{"formula": "Ag2SiTe3", "sg": "Cmc21", "xc": "HSE06", "mass density [g/cm^3]": 5.669, "⟨d_NN⟩ [angstrom]": 2.592, "cell parameter a [angstrom]": 13.23, "b lattice parameter [angstrom]": 7.713, "unit-cell parameter c [angstrom]": 7.195, "mean Si–neighbor distance (4 nearest neighbors) [angstrom]": 2.539}
{"formula": "Ba4Pt8AsP3", "sg": "C222, #21", "xc": "r²SCAN", "mass density [g/cm^3]": 8.908, "⟨d_NN⟩ [angstrom]": 2.588, "cell parameter a [angstrom]": 7.423, "b lattice parameter [angstrom]": 15.42, "unit-cell parameter c [angstrom]": 7.417, "mean P–neighbor distance (4 nearest neighbors) [angstrom]": 2.300}
{"formula": "InGaAlTe4", "sg": "I-4, #82", "xc": "PBEsol", "mass density [g/cm^3]": 5.306, "⟨d_NN⟩ [angstrom]": 2.682, "cell parameter a [angstrom]": 6.753, "unit-cell parameter c [angstrom]": 9.909, "mean In–neighbor distance (4 nearest neighbors) [angstrom]": 2.977, "mean Ga–neighbor distance (4 nearest neighbors) [angstrom]": 2.643}
{"formula": "PtPdS4", "sg": "C2/m, #12", "xc": "r2SCAN+D3(BJ)", "mass density [g/cm^3]": 6.567, "⟨d_NN⟩ [angstrom]": 2.385, "mean Pd–neighbor distance (6 nearest neighbors) [angstrom]": 2.393}
{"formula": "Pt12CoNi2", "sg": "I4/m, #87", "xc": "r²SCAN", "mass density [g/cm^3]": 19.06, "⟨d_NN⟩ [angstrom]": 2.710, "cell parameter a [angstrom]": 6.128, "unit-cell parameter c [angstrom]": 11.68, "mean Ni–neighbor distance (12 nearest neighbors) [angstrom]": 2.737, "mean Co–neighbor distance (12 nearest neighbors) [angstrom]": 2.737}
{"formula": "Rh6Al6SiGe2", "sg": "R-3, #148", "xc": "r²SCAN", "mass density [g/cm^3]": 6.963, "⟨d_NN⟩ [angstrom]": 2.495, "cell parameter a [angstrom]": 7.125, "unit-cell parameter c [angstrom]": 15.51, "mean Si–neighbor distance (6 nearest neighbors) [angstrom]": 2.474, "mean Ge–neighbor distance (6 nearest neighbors) [angstrom]": 2.514}
{"formula": "Hf6Co4Cu5Au", "sg": "Amm2, #38", "xc": "r²SCAN", "mass density [g/cm^3]": 12.21, "⟨d_NN⟩ [angstrom]": 2.562, "cell parameter a [angstrom]": 6.349, "b lattice parameter [angstrom]": 11.66, "unit-cell parameter c [angstrom]": 6.692, "mean Au–neighbor distance (12 nearest neighbors) [angstrom]": 2.891}
{"formula": "TaNiSi", "sg": "Pnma, #62", "xc": "r²SCAN", "mass density [g/cm^3]": 11.19, "⟨d_NN⟩ [angstrom]": 2.393, "cell parameter a [angstrom]": 6.180, "b lattice parameter [angstrom]": 3.669, "unit-cell parameter c [angstrom]": 7.009, "mean Ta–neighbor distance (11 nearest neighbors) [angstrom]": 2.738}
{"formula": "Mg3In", "sg": "P63/mmc, #194", "xc": "r²SCAN", "mass density [g/cm^3]": 3.529, "⟨d_NN⟩ [angstrom]": 3.137, "cell parameter a [angstrom]": 6.275, "unit-cell parameter c [angstrom]": 5.181, "mean Mg–neighbor distance (12 nearest neighbors) [angstrom]": 3.149}
{"formula": "AsPN2F4", "sg": "Cm, #8", "xc": "HSE06+D3", "mass density [g/cm^3]": 2.958, "⟨d_NN⟩ [angstrom]": 1.604, "cell parameter a [angstrom]": 5.406, "b lattice parameter [angstrom]": 8.686, "unit-cell parameter c [angstrom]": 5.019, "interaxial angle β in the conventional cell [deg]": 90.33}
{"formula": "SrCaCdP2", "sg": "Cmc21, #36", "xc": "r²SCAN", "mass density [g/cm^3]": 3.999, "⟨d_NN⟩ [angstrom]": 2.761, "cell parameter a [angstrom]": 4.276, "b lattice parameter [angstrom]": 16.78, "unit-cell parameter c [angstrom]": 6.990, "mean Cd–neighbor distance (4 nearest neighbors) [angstrom]": 2.660}
{"formula": "Ta2CrFeRu2", "sg": "C2/m, #12", "xc": "PBEsol", "mass density [g/cm^3]": 13.23, "⟨d_NN⟩ [angstrom]": 2.541, "cell parameter a [angstrom]": 8.281, "b lattice parameter [angstrom]": 5.104, "unit-cell parameter c [angstrom]": 4.805, "interaxial angle β in the conventional cell [deg]": 123.9}
{"formula": "Ca2Ag3AuSi2S8", "sg": "P2", "xc": "r²SCAN", "mass density [g/cm^3]": 4.396, "⟨d_NN⟩ [angstrom]": 2.310, "cell parameter a [angstrom]": 6.793, "b lattice parameter [angstrom]": 7.120, "unit-cell parameter c [angstrom]": 7.155, "interaxial angle β in the conventional cell [deg]": 94.35}
{"formula": "SnGeO3", "sg": "R-3, #148", "xc": "r2SCAN+rVV10", "mass density [g/cm^3]": 5.234, "⟨d_NN⟩ [angstrom]": 1.995, "cell parameter a [angstrom]": 5.228, "unit-cell parameter c [angstrom]": 19.25, "mean Sn–neighbor distance (3 nearest neighbors) [angstrom]": 2.070, "mean Ge–neighbor distance (3 nearest neighbors) [angstrom]": 1.976}
{"formula": "TiTa2Si4Ge2", "sg": "P1, #1", "xc": "r²SCAN", "mass density [g/cm^3]": 8.311, "⟨d_NN⟩ [angstrom]": 2.584, "cell parameter a [angstrom]": 4.808, "b lattice parameter [angstrom]": 4.820, "unit-cell parameter c [angstrom]": 6.637, "mean Ge–neighbor distance (10 nearest neighbors) [angstrom]": 2.718}
{"formula": "LuScFe4C4", "sg": "F222", "xc": "r²SCAN", "mass density [g/cm^3]": 7.759, "⟨d_NN⟩ [angstrom]": 1.973, "cell parameter a [angstrom]": 5.967, "b lattice parameter [angstrom]": 8.137, "unit-cell parameter c [angstrom]": 8.662, "mean Fe–neighbor distance (4 nearest neighbors) [angstrom]": 1.909}
{"formula": "GaAlS3", "sg": "R3c, #161", "xc": "r²SCAN", "mass density [g/cm^3]": 3.628, "⟨d_NN⟩ [angstrom]": 2.376, "cell parameter a [angstrom]": 6.087, "unit-cell parameter c [angstrom]": 16.51, "mean Ga–neighbor distance (6 nearest neighbors) [angstrom]": 2.466}
{"formula": "V10CuAu", "sg": "C2/m, #12", "xc": "r²SCAN", "mass density [g/cm^3]": 7.946, "⟨d_NN⟩ [angstrom]": 2.487, "cell parameter a [angstrom]": 8.711, "b lattice parameter [angstrom]": 6.063, "unit-cell parameter c [angstrom]": 6.468, "interaxial angle β in the conventional cell [deg]": 109.6}
{"formula": "K2RhF6", "sg": "P-3m1, #164", "xc": "r²SCAN", "mass density [g/cm^3]": 3.778, "⟨d_NN⟩ [angstrom]": 2.116, "cell parameter a [angstrom]": 5.712, "unit-cell parameter c [angstrom]": 4.591, "mean K–neighbor distance (12 nearest neighbors) [angstrom]": 2.860, "experimental value": "a = 5.74, c = 4.65 Å"}
{"formula": "In4Ga2Sb5P", "sg": "C2, #5", "xc": "r²SCAN", "mass density [g/cm^3]": 6.699, "⟨d_NN⟩ [angstrom]": 2.777, "cell parameter a [angstrom]": 7.167, "b lattice parameter [angstrom]": 12.47, "unit-cell parameter c [angstrom]": 7.256, "interaxial angle β in the conventional cell [deg]": 108.8}
{"formula": "ordered Zr0.25Ti0.75Se3", "sg": "Cm, #8", "xc": "HSE06+D3", "mass density [g/cm^3]": 5.507, "⟨d_NN⟩ [angstrom]": 2.455, "cell parameter a [angstrom]": 10.61, "b lattice parameter [angstrom]": 7.178, "unit-cell parameter c [angstrom]": 10.22, "interaxial angle β in the conventional cell [deg]": 113.6}
{"formula": "W5TaMo3", "sg": "Imm2", "xc": "r²SCAN", "mass density [g/cm^3]": 15.93, "⟨d_NN⟩ [angstrom]": 2.731, "cell parameter a [angstrom]": 3.180, "b lattice parameter [angstrom]": 9.537, "unit-cell parameter c [angstrom]": 9.538, "mean Mo–neighbor distance (8 nearest neighbors) [angstrom]": 2.749}
{"formula": "MnCoPd2Ni8", "sg": "I4mm", "xc": "r²SCAN", "mass density [g/cm^3]": 9.472, "⟨d_NN⟩ [angstrom]": 2.479, "cell parameter a [angstrom]": 3.631, "unit-cell parameter c [angstrom]": 21.18, "mean Co–neighbor distance (12 nearest neighbors) [angstrom]": 2.595, "mean Mn–neighbor distance (12 nearest neighbors) [angstrom]": 2.595}
{"formula": "In3Al2GaP6", "sg": "Cm, #8", "xc": "r²SCAN", "mass density [g/cm^3]": 3.942, "⟨d_NN⟩ [angstrom]": 2.427, "cell parameter a [angstrom]": 17.55, "b lattice parameter [angstrom]": 4.014, "unit-cell parameter c [angstrom]": 8.030, "interaxial angle β in the conventional cell [deg]": 103.2}
{"formula": "PbSrHfS4", "sg": "Cmmm, #65", "xc": "HSE06", "mass density [g/cm^3]": 5.550, "⟨d_NN⟩ [angstrom]": 2.573, "cell parameter a [angstrom]": 6.935, "b lattice parameter [angstrom]": 14.99, "unit-cell parameter c [angstrom]": 6.924, "mean Pb–neighbor distance (9 nearest neighbors) [angstrom]": 3.325}
{"formula": "Cs2As2P", "sg": "Fmmm, #69", "xc": "HSE06", "mass density [g/cm^3]": 3.727, "⟨d_NN⟩ [angstrom]": 2.856, "cell parameter a [angstrom]": 9.646, "b lattice parameter [angstrom]": 10.42, "unit-cell parameter c [angstrom]": 15.84, "mean As–neighbor distance (2 nearest neighbors) [angstrom]": 2.325}
{"formula": "Hf6C3O2", "sg": "C2/m", "xc": "r²SCAN", "mass density [g/cm^3]": 13.05, "⟨d_NN⟩ [angstrom]": 2.250, "cell parameter a [angstrom]": 5.635, "b lattice parameter [angstrom]": 9.760, "unit-cell parameter c [angstrom]": 5.595, "interaxial angle β in the conventional cell [deg]": 109.7}
{"formula": "RePt3Fe4", "sg": "Fmm2", "xc": "PBEsol", "remark": "not the ground state; doubtful", "mass density [g/cm^3]": 16.02, "⟨d_NN⟩ [angstrom]": 2.540, "cell parameter a [angstrom]": 5.329, "b lattice parameter [angstrom]": 8.473, "unit-cell parameter c [angstrom]": 9.136, "mean Re–neighbor distance (12 nearest neighbors) [angstrom]": 2.631}
{"formula": "MnFeB2", "sg": "Pmc21, #26", "xc": "PBEsol", "mass density [g/cm^3]": 6.934, "⟨d_NN⟩ [angstrom]": 1.961, "mean Mn–neighbor distance (7 nearest neighbors) [angstrom]": 2.140, "mean Fe–neighbor distance (7 nearest neighbors) [angstrom]": 2.140}
{"formula": "InSb3SeSTe4", "sg": "Pm, #6", "xc": "HSE06+D3", "mass density [g/cm^3]": 6.065, "⟨d_NN⟩ [angstrom]": 2.817, "cell parameter a [angstrom]": 7.162, "b lattice parameter [angstrom]": 4.150, "unit-cell parameter c [angstrom]": 10.43, "interaxial angle β in the conventional cell [deg]": 103.3}
{"formula": "Mn2Pd3AgAu5", "sg": "Cm, #8", "xc": "PBEsol", "mass density [g/cm^3]": 14.64, "⟨d_NN⟩ [angstrom]": 2.774, "cell parameter a [angstrom]": 8.906, "b lattice parameter [angstrom]": 3.954, "unit-cell parameter c [angstrom]": 10.18, "interaxial angle β in the conventional cell [deg]": 105.6}
{"formula": "HfTiAu8Zn6", "sg": "Cmmm", "xc": "r²SCAN", "mass density [g/cm^3]": 13.99, "⟨d_NN⟩ [angstrom]": 2.743, "cell parameter a [angstrom]": 6.785, "b lattice parameter [angstrom]": 13.23, "unit-cell parameter c [angstrom]": 5.802, "mean Ti–neighbor distance (12 nearest neighbors) [angstrom]": 2.917}